Simulation summary

Sr₄N₂S [Pnma, No. 62]
functional: r2SCAN
enthalpy of formation: -1.21 eV atom⁻¹

ScGeF7 [Imma]
functional: r2SCAN+rVV10
enthalpy of formation: -3.35 eV atom⁻¹

CsMgFeH₇ [C2, No. 5]
functional: r2SCAN
enthalpy of formation: -0.20 eV atom⁻¹

Ti₅Si₄ [P4₁2₁2, No. 92]
functional: r2SCAN
enthalpy of formation: -0.82 eV atom⁻¹
expt.: formation enthalpy = -707 kJ/mol (direct reaction calorimetry)

Ti₃CrC [Cmcm, No. 63]
functional: r2SCAN
enthalpy of formation: -0.32 eV atom⁻¹

CBi [C2/m, No. 12]
functional: r2SCAN+rVV10
enthalpy of formation: 0.97 eV atom⁻¹

In₂Se₃ (indium(III) selenide) [P2₁/m, No. 11], spin-paired calculation
functional: r2SCAN+rVV10
enthalpy of formation: -0.66 eV atom⁻¹
expt.: In2Se3 (hexagonal): formation enthalpy = -326 kJ/mol

Bi3NbO5 [P-1]
functional: r2SCAN+rVV10
enthalpy of formation: -1.77 eV atom⁻¹

FeO₂ (iron dioxide) [I4̄2d, No. 122]
functional: r2SCAN
enthalpy of formation: -1.17 eV atom⁻¹

Ag2BiGeO5 [P-1]
functional: r2SCAN+rVV10
enthalpy of formation: -1.02 eV atom⁻¹

Cu2TiO4 [P-1]
functional: r2SCAN
enthalpy of formation: -1.82 eV atom⁻¹

Cr₃Th₄N₈ [I4/mmm, No. 139]
functional: PBEsol
enthalpy of formation: -1.39 eV atom⁻¹

Al₄GeC₂ [Pnma, No. 62]
functional: r2SCAN
enthalpy of formation: -0.10 eV atom⁻¹

Cu₃Ti₂Os₂O₁₂ [Pn3̄, No. 201]
functional: r2SCAN+U
enthalpy of formation: -1.75 eV atom⁻¹

Sn2GeO6 [P321]
functional: r2SCAN+rVV10
enthalpy of formation: -1.93 eV atom⁻¹

Cu₂CoScO₅ [C2/m, No. 12]
functional: r2SCAN+U
enthalpy of formation: -1.72 eV atom⁻¹

CaCuBi [P6₃/mmc, No. 194]
functional: r2SCAN
enthalpy of formation: -0.57 eV atom⁻¹

SrY₂Se₄ [P2/m, No. 10]
functional: r2SCAN
enthalpy of formation: -2.25 eV atom⁻¹

Ta₄SnAs₅ [R3̄m, No. 166]
functional: r2SCAN+rVV10
enthalpy of formation: -0.36 eV atom⁻¹

Sr₃NiPd₈ [R3m, No. 160]
functional: r2SCAN
enthalpy of formation: -0.49 eV atom⁻¹

TbCrMo₅S₈ [P1, No. 1]
functional: r2SCAN
enthalpy of formation: -1.04 eV atom⁻¹

Bi₂CrS₄ [Pnma, No. 62]
functional: r2SCAN+rVV10
enthalpy of formation: -0.60 eV atom⁻¹

Sc₁₂Ti₃Fe₅Ni₃Be [R3m, No. 160]
functional: r2SCAN
enthalpy of formation: -0.17 eV atom⁻¹

Mn₄Ni₃Cu₈Au [P4mm, No. 99]
functional: r2SCAN
enthalpy of formation: -0.09 eV atom⁻¹